First-principles data

Task: estimate the r2SCAN result for BaCo3O6 (space group Cmcm).
Answer: volume 12.6 Å³/atom

Task: estimate the r2SCAN result for ordered Hf0.4Zr0.6O2 (space group Imm2, orthorhombic).
Answer: volume 11.1 Å³/atom

Task: estimate the r2SCAN result for Li2Mn3N3 (space group Pmmn, orthorhombic).
Answer: volume 11.5 Å³/atom

Q: What does r²SCAN0 give for Al3Cs2F12Na (space group R-3m, rhombohedral)?
A: The volume is 14.2 Å³/atom.
Experiment gives it a volume of 14.44 Å³/atom (diffraction).

Task: estimate the r²SCAN+U result for CoCuF6 (space group P2_1/c, monoclinic).
Answer: volume 11.5 Å³/atom

Q: What does HSE06 give for ferroelectric LiTaO3 (space group R3c)?
A: The volume is 10.5 Å³/atom.
As measured, it has a volume of 10.56 Å³/atom (diffraction).

Task: estimate the PBE result for LiMgPS4 (space group I-4, tetragonal).
Answer: volume 23.3 Å³/atom

Task: estimate the r²SCAN+rVV10 result for CsI3Ra (space group Cmcm, orthorhombic).
Answer: volume 52.9 Å³/atom